PtTe (space group R$\bar{3}$m), +2% biaxial strain in the (0001) plane by PBE+D3(BJ) -> unit-cell parameter a 4.045 Å, c lattice constant 19.19 Å, density 11.83 g/cm3, ⟨d$_{NN}$⟩ 2.623 Å, shortest Te nearest-neighbour distance 2.623 Å, longest Te–X distance (X = first-shell neighbor) 2.623 Å; vs experiment: unstrained PtTe (R-3m): a = 3.953, c = 19.794 Å (single crystal, 200 K, single-crystal X-ray diffraction)
ZrPtS$_{4}$ (space group P2/m), +1.5% biaxial strain in the (100) plane, other dimensions held by r2SCAN+D3(BJ) -> ⟨d$_{NN}$⟩ 2.454 Å, shortest S nearest-neighbour distance 2.427 Å, longest S–X distance (X = first-shell neighbor) 2.569 Å
AlSb (space group Cmcm), +3% uniaxial strain along [010], other dimensions held by PBE (remark: doubtful) -> E$_{strain}$ 2.051 meV per atom
GeSi$_{2}$C$_{3}$ (space group P3m1) by HSE06@PBE -> calculated lowest direct bandgap 4.101 eV